nickel by r²SCAN -> C12 170.8 GPa, C44 146.2 GPa, maximum atom-resolved spin moment 0.831 Bohr magnetons [observed: C12 = 147.3 GPa (single crystal, 293 K, adiabatic), C44 = 125 GPa (cubic, single crystal, 298 K), ordered moment = 0.6 μB (for Ni, reduced to saturation at 0 K)]